As measured, MgZnO2 (alloy, P63mc) has a band gap of 4.5 eV (film). hybrid DFT (HSE06) predicts that MgZnO2 [#31] has a calculated direct gap Eg,dir of 3.508 eV. hybrid DFT (HSE06) predicts that ZnMg3SeTe3 [Pmm2] has a calculated direct gap Eg,dir of 2.503 eV. M08-SO predicts that GaBAs2 [#160] (P = 2.5 GPa) has a calculated direct gap Eg,dir of 3.394 eV. evGW0@r²SCAN predicts that GaAl4Sb3As2 [R3m] has a calculated direct gap Eg,dir of 1.012 eV. HLE17 gives KAgZn3O4 [#8] ((010) in-plane biaxial strain of +0.8%) a calculated direct gap Eg,dir of 1.315 eV. HSEsol predicts that NaSrZnBi [#216] (lattice parameters set to NaSrHgBi values) has a calculated direct gap Eg,dir of 0.396 eV. PBEsol+D3(BJ) gives GaAl2P2As [#156] (uniaxial [11-20] strain of +1%) a calculated direct gap Eg,dir of 1.586 eV. TASK predicts that Mg3HgO4 [#166] has a calculated direct gap Eg,dir of 2.061 eV. DFT (r2SCAN) predicts that BaAgBiS3 [#11] has a calculated direct gap Eg,dir of 1.430 eV. hybrid DFT (HSE06) predicts that SnSi3 [#115] (P = 2 GPa) has a calculated direct gap Eg,dir of 1.031 eV. In the lab, unstrained SrO (NaCl type, Fm-3m) shows a smallest direct gap of 5.79 eV (single crystal, 2 K, direct gap at X point). DD-r²SCANH predicts that rock-salt SrO ((001) in-plane biaxial strain of -0.8%) has a calculated direct gap Eg,dir of 6.161 eV. HISS predicts that AcCuOTe [P4/nmm] has a calculated direct gap Eg,dir of 2.583 eV. DFT-PBEsol predicts that Sr2ThLi2S5 [#12] has a calculated direct gap Eg,dir of 1.714 eV. revPBE0+SOC gives CaLa2HfO6 [#146] a calculated direct gap Eg,dir of 7.099 eV. MS0 gives NaKInGaF6 [#216] (+1.5% shear deformation between [001] and [110]) a calculated direct gap Eg,dir of 4.486 eV. ωB97X predicts that Mg2Hg4Se5S [#8] (+1.5% biaxial strain in (100), no Poisson relaxation) has a calculated direct gap Eg,dir of 5.202 eV.